DFT results

We ran r²SCAN on Li3Cu7P4 (C2/m) and found that its shear modulus of elasticity is 40 GPa and its Young's modulus is 105 GPa. When Fe3Co3Sn2 (#47) is calculated with r²SCAN, the crystal density is 8.98 g cm⁻³, the energy relative to competing phases is 236 meV per atom, the cohesive energy of the solid is 4.27 eV atom⁻¹ and the density of states at the Fermi energy is 0.35 per eV per atom. When Mg2ZnWO6 (#146) is calculated with evGW0 from r²SCAN, the lowest direct quasiparticle bandgap at the evGW₀ level is 5.66 eV. When the (100) facet of Mg2NiNb2O8 (#15) is calculated with r²SCAN, the surface energy σ is 1.11 J m⁻². We ran r²SCAN+U on Pb4Ti3TeO13 (#160) and found that its mean atomic volume is 13.3 A^3/atom. When La3ZnAlS7 (#173) is calculated with r²SCAN, the CBM effective mass is 1.20 m_0. When Lu2ReC2 (#62) is calculated with r²SCAN, the shear modulus of elasticity is 92 GPa and the Young's modulus is 226 GPa. When the (100) facet of HfTi2N (#65) is calculated with RPBE, the DFT (RPBE) adsorption energy for H* is -1.043 eV. We ran r²SCAN on NaTbSe2 (#166) and found that its conduction-band density of states effective mass is 1.31 m_0, its hole density-of-states effective mass is 1.50 m_0, its minimum CB to CB+1 separation ΔE_min around the CBM is 2.42 eV, its smallest principal value of the conduction-band effective mass tensor is 0.44 m_0, its m*e along the heaviest axis is 0.68 m_0 and its splitting between the spin-up and spin-down conduction band minima is 0.00 eV. When VWSe2S2 (#187) is calculated with r²SCAN, the formation energy per atom is -0.86 eV atom⁻¹. In the lab, BiMnO3 (C2/c) shows a saturation moment per atom of 0.784 μB (monoclinic distorted perovskite, magnetization). In the lab, BiMnO3 (monoclinic perovskite, C2) shows an ordered moment of 3.2 μB (for Mn, 20 K, neutron powder diffraction). When bismuth manganese trioxide (#15) is calculated with r²SCAN+U, the largest local moment is 3.42 Bohr magnetons, the μ_0M_s is 0.75 T and the energy gain of the FM state over the most stable alternative spin configuration is 29 meV per magnetic atom. When Sc5Hf3N8 (#166) is calculated with r²SCAN, the bulk elastic modulus is 237 GPa. We ran r²SCAN, with faces that a learned potential relaxed and DFT didn't on Mn3Ga2O8 (C2/m) and found that its energy of formation of a 5 nm nanocrystal based on surface slabs optimised with an ML potential instead of DFT is -1.941 eV atom⁻¹. When Ti7GeNb8Sb8O48 (#1) is calculated with r²SCANh, the mean atomic volume is 12.1 A^3/atom. We ran a search for surface states (r²SCAN) on BaCuSeF (#129) (remark: may differ on a face or cut of like energy) and found that its theoretical surface Eg with a semi-local functional is 1.50 eV. When Ag4CdSi2S7 (#9) is calculated with HSE06, the theoretical minimum direct band gap is 2.69 eV and the theoretical band-gap energy (incl. SOC) is 2.37 eV. When KGd(CO3)2 (#15) is calculated with r²SCAN (remark: the magnetic order is undecided), the largest local moment is 6.87 Bohr magnetons, the μ_0M_s is 0.00 T and the energy gain of the FM state over the most stable alternative spin configuration is 0.0 meV per magnetic atom. We ran r²SCAN+rVV10 on the (001) surface of Y4Al2O (I4/mmm) and found that its electron work function is 3.15 eV. We ran r²SCAN on LaNdAl6 (#187) (remark: 4f moments left out) and found that its net magnetization is 0.00 Bohr magnetons per atom. We ran r²SCAN on Mg3Pt2Al (#227) and found that its crystal density is 7.90 g cm⁻³, its energy relative to competing phases is -24 meV per atom, its cohesive energy of the solid is 4.20 eV atom⁻¹ and its density of states at the Fermi energy is 0.37 per eV per atom. When As16S17 (#1) is calculated with HSE06, the theoretical minimum direct band gap is 3.02 eV, the crystal density is 2.54 g cm⁻³ and the energy relative to competing phases is 14 meV per atom. As measured, SrSiO3 (C2/c) has a volume of 14.87 Å³/atom (293 K, diffraction). When δ-strontium metasilicate is calculated with HSE06, the mean atomic volume is 14.3 A^3/atom. We ran r²SCAN on τ7-Fe2Al3Si3 and found that its mean energy for a set of vacant lattice sites is 1.08 eV. When the (211) facet of L12 Pd3Sn (#221) is calculated with PBEsol, the surface energy σ is 1.64 J m⁻². When magnesium orthotellurate (#148) is calculated with G0W0@r²SCAN, before the exciton, the theoretical G₀W₀ quasiparticle gap (excitonic effects neglected) is 6.44 eV. We ran r²SCAN+rVV10 on the (041) facet of InTe3 (#63) and found that its electron work function is 5.27 eV. Experimentally, the (111) surface of Au (Fm-3m) has a work function of 5.3 eV (single crystal, (111) face). When the (111) facet of fcc gold is calculated with RPBE, the electron work function is 4.99 eV. We ran HSE06 on Ca3Sn2O7 (Cmc21) and found that its theoretical E_gap is 4.53 eV. When Ag2BeSiS4 (#121) is calculated with r²SCAN, the theoretical minimum direct band gap is 2.10 eV. We ran r²SCAN on sodium hydrogen phosphoramidate (#173) and found that its formation energy per atom is -1.53 eV atom⁻¹. Measurements on CuTaS3 (Pnma) find an optical gap of 1.0 eV (roughly, at an unstated temperature, by diffuse reflectance, on a powder). We ran HSE06 on CuTaS3 (#62) and found that its theoretical E_gap is 1.12 eV. Experiment gives Cu2ZnSiSe4 (Pmn21) a density of 5.25 g/cm³. When Cu2ZnSiSe4 (Pc) is calculated with r²SCAN+rVV10, the crystal density is 5.33 g cm⁻³, the energy relative to competing phases is 0 meV per atom and the cohesive energy of the solid is 3.67 eV atom⁻¹.